| Compound | Space group | experimental value | Theory | Result |
|---|---|---|---|---|
| ZrSiSe4 | P2/m | - | r²SCAN+rVV10 | mass per unit volume 4.67 g/cm^3; decomposition energy (negative if stable) 30 meV atom⁻¹; cohesion energy 4.61 eV atom⁻¹ |
| BaTiS3 | Pna21 | BaTiS3 (P63/mmc): volume = 22.92 Å³/atom (diffraction) | r²SCAN+rVV10 | mean atomic volume 22.6 Å³/atom |